With PBEsol, we obtain for the (010) surface of PtNiCu6 in C2/m (3.6 Å film) a surface energy σ of 1.98 J/m2. Calculations on the (1 0 0) face of BaSr4Ca8 in C2/m (thickness t = 12.6 Å) with HSE06 yield a DOS within ~0.2 eV of EF of 1.026 states/eV per atom. With rMS-RPBEl, we obtain for the (0 0 1) face of BaRhIn2 in Cmcm (thickness t = 4.0 Å) a vacuum work function of 3.08 eV. Calculations on the neutral Zr vacancy (V(Zr)) in Hf2ZrC3 in P-3m1 (36-atom supercell) with HSE06 yield a DOS within ~0.4 eV of EF of 0.240 states/eV per atom. Calculations on VCr2Pt8 in Immm with r²SCAN yield a formation energy from the elements of -0.33 eV per atom. With LDA, we obtain for a (001) thin film of CaMgF4 (roughly 8 angstroms thick, using the ordered phase's crystallographic axes, outermost fluorine atoms replaced by bromine) a conduction band minimum below the vacuum level of 2.98 eV. With r2SCAN+SOC, we obtain for a substitutional Zr impurity at the W site (Zr(W)) in Nb5WC3 in P3m1 (on 1 of 4 sublattice sites) a DOS within ~0.4 eV of EF of 0.401 states/eV per atom. Calculations on a substitutional Bi impurity at the As site (Bi(As)) (site 1 of 2) in Ca8As5Se in I-4 (on 1 of 10 sublattice sites) with HSE06 yield a DOS within ~0.4 eV of EF of 0.344 states/eV per atom. Calculations on a substitutional I impurity at the Se site (I(Se)) (site 2 of 3) in Mg2CdSe3 in Cc (on 1 of 18 sublattice sites) with WC (remark: doubtful: it includes the strain energy of another functional's geometry) yield a substitution energy of 1.62 eV. Calculations on a (110) film of Rh5Ni (about 8 Å thick ({100} on the underlying cubic axes), with Co for the outermost Ni) with HISS yield a calculated band-gap energy of 0.00 eV. With MVS, we obtain for LaTlSeTe in R3m an electron effective mass m* of 1.17 mₑ. Calculations on a substitutional Sn impurity at the Hf site (Sn(Hf)) (10-fold site) in Hf3Te2 in I4/mmm (on 1 of 15 sublattice sites) with BEEF-vdW yield a substitution energy of 1.05 eV. Calculations on a neutral Zr vacancy (14-fold site) in Zr2In in P63/mmc (36-atom cell, Zr-rich) with PET-MAD-S 1.6 (machine-learned potential) yield a formation enthalpy of 1.90 eV. Calculations on CuCN2 (copper(II) carbodiimide) in Cmcm with SevenNet-l3i5 (machine-learned potential) yield a V/N of 11.7 Å³ per atom. When it is measured, the volume is 10.86 Å³/atom (diffraction). Calculations on Ga3AlP3As in Pm with r²SCAN yield a B0 of 85 GPa. Calculations on Hf substituting for Ta (site 1 of 4) in Ta8Nb2C5 in P-1 (1 in 16) with r2SCAN+rVV10 yield a DOS within ~0.4 eV of EF of 0.272 states/eV per atom. Calculations on the (11-20) face of HfTi2C2 in R-3m (thickness t = 4.7 Å) with HSE06 (remark: doubtful: it includes the strain energy of another functional's geometry) yield a surface energy σ of 3.04 J/m2. With LDA, we obtain for La2Cu2O5 in Pbam (remark: doubtful: it includes the strain energy of another functional's geometry) a formation energy from the elements of -2.51 eV per atom. With HSE12s, we obtain for Au substituting for Sc in wolframite-type ScNbO4 in P2/c (1 in 4) a calculated widest DOS gap near the Fermi level EF of 2.034 eV, a calculated occupied-unoccupied gap of 2.034 eV, a total magnetic moment per cell of 2 μ_B and a largest local magnetic moment (spin contribution) of 1.042 μ_B. As measured, ScNbO4 (P2/c) has an optical gap of 4.8 eV (from a fit with excitons, not a Tauc plot, at room temperature, by diffuse reflectance, on a powder). Calculations on the (100) surface of YNiCu in Pmma (10.0 Å film) with optPBE-vdW (remark: doubtful) yield a DOS within ~0.2 eV of EF of 0.706 states/eV per atom. With HSE06, we obtain for NbRhNi2 in Pmmn a calculated band-gap energy of 0.00 eV. Calculations on a substitutional Se impurity at the Br site (Se(Br)) in Rb2PtBr2I4 in I4/mmm (on 1 of 8 sublattice sites) with TASK yield a total magnetic moment per cell of 0.997 μ_B and a largest local magnetic moment (spin contribution) of 0.526 μ_B. With MACE-MPA-0 (machine-learned potential), we obtain for Au5CuSn6 in P-31m a V/N of 23.2 Å³ per atom. With HISS, we obtain for the (0 1 0) face of Y7Pd2S2 in Imm2 (thickness t = 14.9 Å) a vacuum work function of 3.65 eV.